First-principles data

With RS-DDH, we obtain for TiPt2S3Se3 (space group Cm) a calculated band gap of 0.93 eV. Calculations on HfTiGe2O8 (space group I-4, #82) with HSE06+BSE yield a binding energy of the lowest direct exciton of 0.628 eV, an energy of the lowest bright exciton of 3.722 eV and a refractive index at 589 nm with excitons of 2.315. Calculations on Ta5Pd intermetallic (space group P4/mmm, #123) with GGA-PBEsol yield a lowest optical phonon at the zone centre (negative if imaginary) of 72.39 cm⁻¹. With DFT-LDA, we obtain for Ti4S3Se3Te2 (space group P3m1, #156) a density of states within about 0.4 eV of the Fermi level of 0.504 states/eV per atom. As measured, Sr2GeSe4 (Ama2) has a band gap of 2.0 eV (optical). With r²SCANh, we obtain for Sr2GeSe4 (space group Ama2, #40) a calculated smallest direct gap of 2.762 eV. With GGA-PBEsol, we obtain for SrPdCu4 intermetallic (space group F-43m, #216) a density of states within about 0.2 eV of the Fermi level of 0.226 states/eV per atom, a shear modulus (Hill average) of 36.15 GPa, a Young's modulus (Hill average) of 97.33 GPa, an elastic constant C11 of 149.6 GPa, an elastic constant C12 of 83.60 GPa and an elastic constant C44 of 38.40 GPa. Calculations on Hf2SnS6 (hafnium tin sulfide) (space group P-3m1, #164) (at 0.5 GPa) with SCAN+rVV10 yield a calculated band gap of 1.27 eV. With PET-OMAD-S (machine-learned potential), we obtain for Mg2Pt4Zn2B (magnesium platinum zinc boride) (space group I4/mmm, #139) (remark: without LO-TO splitting) a highest zone-center phonon frequency of 674 cm-1. Calculations on Sc3SnTe2 (scandium tin telluride) (space group Immm, #71) with GGA-PBEsol yield a volume of 24.5 Å³/atom. With HSE, we obtain for SnPb4SeTe4 (space group C2/m, #12) (+2% uniaxial strain along [001], other dimensions held) a calculated smallest direct gap of 0.868 eV, an energy relative to the unstrained cell of 2.621 meV/atom and a uniaxial stress, positive in tension of 1.267 GPa. With r²SCAN+rVV10, we obtain for WHf3Se8 (tungsten hafnium selenide) (space group P-6m2, #187) a volume of 24.0 Å³/atom. In experiments on TaN (P6/mmm), the volume is 11.28 Å³/atom (diffraction). With GGA-PBEsol, we obtain for TaN (space group Pm-3m) a volume of 12.5 Å³/atom. Experimentally, Mg2Y (P63/mmc) has a volume of 25.65 Å³/atom (diffraction). Calculations on Mg2Y intermetallic (space group Fd-3m, #227) with HSE12s yield a volume of 26.3 Å³/atom. Calculations on FeCuC5N6O (space group I4mm, #107) (-2.4% biaxial strain in the (001) plane) with r²SCAN+rVV10 yield a largest spin moment on one atom of 0.712 μB, an energy relative to the unstrained cell of 13.80 meV/atom and a mean in-plane stress, positive in tension of -5.062 GPa. With HSE, we obtain for Sr4SbPBr2 (space group I-4m2, #119) (at 2 GPa) a calculated band gap of 1.60 eV. With GGA-PBEsol, we obtain for LiHfIrGe (lithium hafnium iridium germanide) (space group F-43m, #216) (on the lattice of LiHfIrSi) a lowest optical phonon at the zone centre (negative if imaginary) of 175.7 cm⁻¹. Calculations on GdCuMnGe2 (gadolinium copper manganese germanide) (space group I-4m2, #119) with GGA-PBEsol yield a net magnetic moment of 2.03 μB/atom. With SOGGA11, we obtain for layered LiMoO2 (space group R-3m) a density of states within about 0.4 eV of the Fermi level of 0.234 states/eV per atom. Calculations on B1 indium nitride (+3% uniaxial strain along [110]) with GGA-PBEsol yield a density of states within about 0.2 eV of the Fermi level of 0.043 states/eV per atom, an energy relative to the unstrained cell of 8.863 meV/atom and a uniaxial stress, positive in tension of 7.362 GPa. With HSE, we obtain for Ga7NAs6 (space group R3) a calculated smallest direct gap of 1.126 eV. With HSEsol, we obtain for ZrMoZn4 intermetallic (space group F-43m, #216) (+1% biaxial strain in the (111) plane) (remark: without LO-TO splitting) a highest zone-center phonon frequency of 324 cm-1. With HSE, we obtain for Zr4S5Se3 (space group Pm, #6) a calculated band gap of 1.27 eV. Calculations on Au2CdGeTe4 (space group I-4, #82) with HSE yield a volume of 31.6 Å³/atom. With GGA-PBEsol, we obtain for MoSi2-type Au2Al (space group I4/mmm, #139) a density of states within about 0.2 eV of the Fermi level of 0.238 states/eV per atom and a mean Fermi velocity of 11.50 10⁵ m/s.